r2SCAN run on Ba-Ca-Ag-Au compound BaCaAgAu2 (I-4m2) finished: phonon-limited basal-plane resistivity at 300 K = 25.21 μΩ cm, ρc (phonon-limited, 300 K) = 13.65 μΩ cm, dimensionless electron–phonon coupling λel-ph = 0.273, mean free path of electrons at 300 K = 11.27 nm
AM05 run on Si2Al (P4/mmm), same cell size and shape as Ga2Al finished: electronic density of states near the Fermi level (within about 0.2 eV) = 0.492 states/eV per atom
PET-OMat-S (machine-learned potential) run on Ga2O3 (gallium oxide) (C2/m) finished: V/N = 11.5 Å3/atom
rVV10 run on Pt4Se3S5 (Pm) finished: ΔHf = -0.41 eV/atom
PBEsol run on delafossite CoPtO2, under biaxial strain of +1.2% in the (0001) plane finished: V/N = 10.3 Å3/atom
r2SCAN run on Ca4N2ClI (P-6m2), pressure: 2 GPa (remark: without LO-TO splitting) finished: top zone-centre optical mode = 507 cm^-1
MACE-MPA-0 (machine-learned potential) run on CoMn3B2 (Fmm2), on the lattice of PdMn3B2 finished: lowest ω_opt(Γ) (< 0 if imaginary) = -173.1 cm^-1
HSE06+D3(BJ) run on Hg3As2I2 (P-1) finished: V/N = 29.8 Å3/atom
r2SCAN run on Nb-Ni compound NbNi4 (I4/m), same cell size and shape as NbPt4 (remark: without LO-TO splitting) finished: top zone-centre optical mode = 118 cm^-1
SCAN+rVV10 run on Au4CuGa (Cmmm) finished: electronic density of states near the Fermi level (within about 0.2 eV) = 0.316 states/eV per atom
N12 run on chalcopyrite GaLiSe2 finished: V/N = 23.1 Å3/atom; vs lab value: GaLiSe2 (Pna21): volume = 22.98 Å³/atom (diffraction)
r2SCAN run on Cd3PbSe2Te2 (Cm) finished: ΔHf = -0.53 eV/atom
MS1 run on LaInAl2N4 (lanthanum indium aluminum nitride) (I-4) finished: V/N = 13.9 Å3/atom
PBEsol run on HfZr2TiO8 (hafnium zirconium titanium oxide) (Pm), under biaxial strain of +1% in the (001) plane finished: V/N = 19.8 Å3/atom
PBEsol run on Ni-Ag compound Ni2Ag3 (R-3m) (remark: doubtful) finished: net spin moment = 0.09 Bohr magnetons per atom
MACE-MPA-0 (machine-learned potential) run on Sr2PbO4-type SnCd2O4, under biaxial strain of +2.4% in the (100) plane finished: lowest ω_opt(Γ) (< 0 if imaginary) = 58.64 cm^-1